Calculated properties

ordered Ga0.875Al0.125N in P3m1, substitutional C on the N site (C_N) (site 6 of 8), 4.17% C-doped
functional: DFT-PBEsol
remark: doubtful
calculated widest gap near the Fermi level: 1.802 eV

BaRh2F12 in P-1, neutral Rh vacancy (V_Rh), simulation box of 30 atoms
functional: HSE06+D3(BJ)
remark: doubtful
calculated widest gap near the Fermi level: 0.996 eV

orthorhombic AgCNS
functional: DFT-HSE06
remark: doubtful: the cell isn't fully relaxed
calculated widest gap near the Fermi level: 3.425 eV
calculated gap between filled and empty levels: 3.425 eV
measured: AgCNS (C2/c): band gap = 3.4 eV (powder, nanostructure, diffuse reflectance)

CuAlSTe in Cc
functional: DFT-PBEsol
calculated widest gap near the Fermi level: 1.309 eV
calculated gap between filled and empty levels: 1.309 eV

Ge2Si7C in Imm2, substitutional Sn on the Ge site (Sn_Ge) (next to 2 C and 2 Si), 10% Sn-doped
functional: DFT-HSE06
calculated widest gap near the Fermi level: 0.350 eV
calculated gap between filled and empty levels: 0.350 eV

TlIn5S6 in P21/m, Cd substituting for In (site 4 of 5), 1 in 20
functional: DFT-HSE06
calculated widest gap near the Fermi level: 0.886 eV
calculated gap between filled and empty levels: 0.631 eV
net spin moment of the cell: 1 μB
largest spin moment on one atom: 0.135 μB

K2CuP in Cmcm
functional: DFT-HSE06
calculated widest gap near the Fermi level: 1.883 eV
calculated gap between filled and empty levels: 1.883 eV

cubic Hf3N4 in I-43d, Ba substituting for Hf, 1 in 12
functional: DFT-r2SCAN
calculated widest gap near the Fermi level: 1.703 eV
calculated gap between filled and empty levels: 1.703 eV
measured: undoped Hf3N4 (I-43d): band gap = 1.8 eV (at an unstated temperature, by x-ray absorption and emission)

chromium disulfide (CrS2) in R3m, substitutional P on the S site (P_S) (site 1 of 2), 1 of 32 replaced
functional: r2SCAN-L
calculated widest gap near the Fermi level: 0.352 eV
calculated gap between filled and empty levels: 0.000 eV

Rb2MnBr4 in I4/mmm
functional: HSE06+SOC
calculated widest gap near the Fermi level: 4.551 eV
calculated gap between filled and empty levels: 4.551 eV
largest spin moment on one atom: 4.514 μB
largest orbital moment on one atom, in size: 0.006 μB

Sc2Te3 in P-1, neutral Te vacancy (5-fold site), 30-atom cell
functional: DFT-r2SCAN
remark: doubtful: the moment doesn't fit the electron count, so bands are partly filled on this k-mesh
calculated widest gap near the Fermi level: 0.518 eV
calculated gap between filled and empty levels: 0.000 eV

H3Sn2PCO3Cl2 in P-1, As substituting for P, 1 in 4
functional: r2SCAN-L
calculated widest gap near the Fermi level: 3.529 eV
calculated gap between filled and empty levels: 3.529 eV

AuCoF6, substitutional Rh on the Co site (Rh_Co) in a sheet, 1 of 4 replaced
functional: HSEsol
calculated widest gap near the Fermi level: 1.779 eV
calculated gap between filled and empty levels: 1.779 eV
net spin moment of the cell: 12 μB
largest spin moment on one atom: 3.124 μB

BaB2PbO6 in R-3, substitutional H on the O site (H_O), 1 of 24 replaced
functional: r2SCAN+rVV10
calculated widest gap near the Fermi level: 1.757 eV
calculated gap between filled and empty levels: 0.471 eV

GaAl3P3Sb in P3m1, neutral Al vacancy (V_Al) (next to 4 P), simulation box of 32 atoms
functional: DFT-HSE06
remark: doubtful: the run may have ended in a false, metastable or unconverged electronic or spin state
calculated widest gap near the Fermi level: 0.748 eV
net spin moment of the cell: 0.500 μB
largest spin moment on one atom: 0.094 μB

pyrite-type GeN2
functional: DFT (LDA)
calculated widest gap near the Fermi level: 2.380 eV
calculated gap between filled and empty levels: 2.380 eV